Calculated properties

- potassium zinc phosphide K4ZnP2 (space group R-3m), +0.5% isotropic strain within the (0001) plane: PBE volume 34.4 Å^3/atom; vs measured: unstrained K4ZnP2 (R-3m): volume = 34.53 Å³/atom (diffraction)
- AgAl4 (space group P-6m2), +1% biaxial strain in the (11-20) plane: PET-MAD-S 1.6 (machine-learned potential) volume 16.4 Å^3/atom
- ScAlO3 (space group R3c), +1% uniaxial strain along [1-100]: r²SCAN volume 9.8 Å^3/atom; vs measured: unstrained ScAlO3 (Pnma): volume = 9.30 Å³/atom (293 K, diffraction)
- Cd3SSeTe (space group Imm2): PBE volume 30.5 Å^3/atom
- half-Heusler MgNiBi (space group F-43m), at 1 GPa: PBEsol volume 19.4 Å^3/atom
- NaI (space group Fm-3m): LDA volume 31.1 Å^3/atom; vs measured: volume = 33.90 Å³/atom (diffraction)
- rock-salt caesium chloride (space group Fm-3m): PBEsol volume 40.9 Å^3/atom; vs measured: volume = 43.24 Å³/atom (diffraction)
- Mg-Nd compound MgNd (space group P4/mmm), -2% isotropic strain within the (001) plane: r²SCAN volume 30.8 Å^3/atom; vs measured: unstrained MgNd (Pm-3m): volume = 28.76 Å³/atom (diffraction)